Computed values

At the r2SCAN+rVV10 level, monoclinic TlBiP2S6 in P2_1 shows a formation energy of -0.44 eV atom⁻¹.

According to DFT-r2SCAN, orthorhombic In2AlN3 in Cmc2_1 has a formation energy of -0.60 eV atom⁻¹.

At the DFT-r2SCAN level, CoNiSb6 in C2/m shows a formation energy of -0.13 eV atom⁻¹.

According to HSE06 with spin-orbit coupling where it matters, at 300 K, Zn2Sn2Sb3P in C2 has a HSE06 density-of-states hole mass m_dh of 0.21 m_0.

According to G0W0 with spin-orbit coupling, tetragonal AgIn5Te8 in P-42m has a calculated energy gap of 1.08 eV. When it is measured, the band gap is 1.11 eV (optical).

According to DFT-r2SCAN, a (111)-oriented cubic SmBi3O6 surface in Pa-3 has a specific surface energy of 0.55 J/m².

According to the study of adsorption in HSE06+D4 (starting from r2SCAN+rVV10's structures), a (11-20)-oriented rhombohedral CdAlSbS surface in R3m has an adsorption energy E_ads of CO calculated using HSE06 with the D4 dispersion correction of -0.61 eV.

According to DFT-HSE06, monoclinic Mg2Ge2AsP3 in C2 has a net magnetic moment μ of 0.00 μ_B/atom.

According to DFT-HSE06, rhombohedral MgHfO3 in R3c has a net magnetic moment μ of 0.00 μ_B/atom.

At the the study of doping limits (r2SCAN+rVV10, against HSE06's band edges) level, orthorhombic InAsSe in Pnma shows an n-type doping limit below the CBM of -0.09 eV, a p-type Fermi level limit above E_v of -0.12 eV and a minimum of the electron and hole doping limits of -0.12 eV.

According to DFT-r2SCAN, tetragonal ScTi2Co3 in P4/mmm has a volume per atom of 14.1 Å3/atom.

According to r2SCAN+rVV10, without spin-orbit coupling, averaged at 300 K, over all directions, LiBS2 in I-42d has an avg. m_h* of 0.54 m_0.

At the DFT-r2SCAN level, In in dilute solid solution in MnP-type PdSi shows a dilute heat of solution of In of 0.09 eV, an enthalpy of dissolution per In atom at saturation of 0.37 eV and a change in supercell volume due to one In atom of 7.5 Å³.

At the DFT-r2SCAN level, a (001)-oriented monoclinic SrGa2O4 surface in P2_1 shows a specific surface energy of 1.11 J/m².

According to DFT-r2SCAN, Ca2W2N5 in C2/m has a net magnetic moment μ of 0.00 μ_B/atom.

According to HISS, cubic In4SnS4 in Pa-3 has a band gap calculated with HISS of 2.46 eV and a calculated smallest vertical gap relative to the band gap E_g, both from HISS of 0.00 eV.

At the DFT-r2SCAN level, tetragonal Au8Ga in I4/mmm shows a ρ of 17.48 g/cm³, a ΔE vs. competing phases of 36 meV atom⁻¹, an atomisation energy per atom of 3.34 eV atom⁻¹ and a DOS at the Fermi level of 0.28 per eV per atom.

At the DFT-r2SCAN level, TaMn2 in P63/mmc shows a ρ of 11.30 g/cm³, a ΔE vs. competing phases of -8 meV atom⁻¹, an atomisation energy per atom of 4.90 eV atom⁻¹ and a DOS at the Fermi level of 0.78 per eV per atom.

According to r2SCAN+rVV10, triclinic Ca4MgAl2Si3O14 in P1 has a ρ of 3.03 g/cm³, a ΔE vs. competing phases of 46 meV atom⁻¹ and an atomisation energy per atom of 6.32 eV atom⁻¹. In experiments on Ca4MgAl2Si3O14 (melilite, P-421m), the density is 2.95 g/cm³.

According to DFT-r2SCAN, rhombohedral Ti8C5 in R-3m (face: (0 0 1)) has a γ_(001) for the most stable termination of 2.00 J/m² and a WF of the (001) termination with the lowest surface energy of 4.70 eV.

At the DFT-HSE06 level, antiperovskite Ca3TlN shows a calculated energy gap of 0.00 eV.

According to RPBE, the (001) surface of PrCu2Ge2 in I4/mmm (slab: large) has a RPBE-calculated sulfur adsorption energy ΔE_S* of -1.85 eV.

According to r2SCAN+rVV10, CdAl4Sb4S in R3m has a formation energy E_f of the most favorable swap defect between two different elements of 0.69 eV.

According to DFT-r2SCAN, the (11-20) surface of Hf2Mn3Ni in R-3m has a specific surface energy of 2.10 J/m².